Calculated properties

| Compound | Space group | System | Method | Remark | Calculated E_gap [eV] | observed |
|---|---|---|---|---|---|---|
| (110)-oriented sphalerite-type CdTe surface | - | thickness t = 4.7 Å | PBE0@PBE | - | 3.36 | bulk CdTe (F-43m): band gap 1.56 eV (0 K) |
| 1T-PtSe2 | P-3m1, trigonal | atomically thin sheet, 5 ML | r²SCAN | - | 0.00 | PtSe2 (1T trilayer, P-3m1): band gap 0.0 eV (few layers, film, 3 layers, 20 K, scanning tunneling spectroscopy) |
| InAlN2 | Cm, monoclinic | - | GGA-PBE | - | 1.12 | Al0.5In0.5N (alloy, wurtzite, P63mc): optical gap 2.56 eV (film, sputtered on sapphire, degenerate n-type 10^20-10^21 cm-3, Burstein-Moss shifted) |
| (001)-oriented face-centered cubic Pb surface | - | thickness t = 12.3 Å | PW91 | - | 0.00 | bulk Pb (Fm-3m): band gap 0 eV (a metal, no gap) |
| (11-20)-oriented beta-MoB2 surface | - | thickness t = 7.5 Å | r²SCAN | - | 0.00 | bulk MoB2 (hexagonal, P6/mmm): band gap 0 eV (metallic, no gap) |
| In4Se3S | C2/m, monoclinic | atomically thin sheet, 2 ML | HSE06@PBE | - | 1.80 | - |
| (100)-oriented InBiGaAlSb4 surface | I-4, tetragonal | thickness t = 9.6 Å | GGA-PBEsol | doubtful: the gap is so narrow that the bands may be crossed or inverted | 0.04 | - |
| SnSi2Ge3 | I-4m2, tetragonal | - | RPBE | - | 0.36 | - |